Crystal	Symmetry	System	Method	Remark	Mean atomic volume [Å³/atom]	experimental value
Ir2CoNi5Si8	Pm, no. 6	uniaxial [010] strain of -1%	MACE-MPA-0 (machine-learned potential)	-	12.7	-
Ge	Ia-3, no. 206	-	SevenNet-l3i5 (machine-learned potential)	-	22.0	Ge (Fd-3m): volume = 22.63 Å³/atom (298 K, diffraction)
Gd3O4Br	Cmcm	-	PBE+U	-	18.6	-
W2MoO9	Cmmm	-1.6% biaxial strain in the (001) plane	PET-OMAD-S (machine-learned potential)	-	14.6	-
perovskite LuNiO3	Pnma, no. 62	-	PBE+U	-	10.5	LuNiO3 (P21/c): volume = 10.31 Å³/atom (diffraction)
FeNi3B3	Cc, no. 9	ε_biax = -0.8% in the (001) plane	SevenNet-l3i5 (machine-learned potential)	-	8.5	-
InAl3O6	R3	-2% biaxial strain in the (0001) plane	MACE-MPA-0 (machine-learned potential)	-	9.4	-
WNbP2Br2	P-6m2	+0.8% biaxial strain in the (0001) plane	rev-vdW-DF2	-	19.5	-
TaWN2	P3m1, no. 156	ε_biax = +0.8% in the (0001) plane	GGA-PBEsol	-	12.4	-
Au4In7Sn	P-43m, no. 215	-	PW91	-	25.1	-
TaPbS2	P63/mmc, no. 194	ε_biax = -2.4% in the (0001) plane	PET-MAD-S 1.6 (machine-learned potential)	-	21.1	-
GaN	-	-	WC	-	11.4	volume = 11.52 Å³/atom (diffraction)
cubic BaZrO3	Pm-3m	-	PW91	-	15.2	volume = 14.73 Å³/atom (diffraction)
Fe3O4	Fd-3m	-1.6% biaxial strain in the (110) plane	GGA-PBEsol	not the ground state	9.3	unstrained Fe3O4 (Fd-3m): volume = 10.57 Å³/atom (diffraction)
ZrTa4C5	C2/m, no. 12	ε_biax = +0.8% in the (001) plane	r²SCAN	-	11.6	-
Co2NiSi6	Immm	-	SevenNet-l3i5 (machine-learned potential)	-	12.9	-
W2MoGeSi5	Cm, no. 8	uniaxial [001] strain of -1.5%	optB88-vdW	-	14.0	-
Rb2ThF6	P-62m, no. 189	-	SevenNet-0 (machine-learned potential)	-	18.1	volume = 17.29 Å³/atom (diffraction)
Mg2SSe	P-4m2	-	GGA-PBE	-	24.9	-
BaTaO3	Pm-3m, no. 221	ε_biax = -2% in the (111) plane	GGA-PBEsol	-	13.3	-
ScMn4Ni5Sn5	R3m, no. 160	-	GGA-PBE	-	17.5	-
TiCoSi	P-62m, no. 189	ε_biax = -3.6% in the (11-20) plane	PET-OMat-S (machine-learned potential)	-	12.5	-
Co3Al4	C2/m	-	GGA-PBE	-	14.2	-
ordered GeSe0.5S0.5	Pmc21, no. 26	-	rev-vdW-DF2	-	22.3	-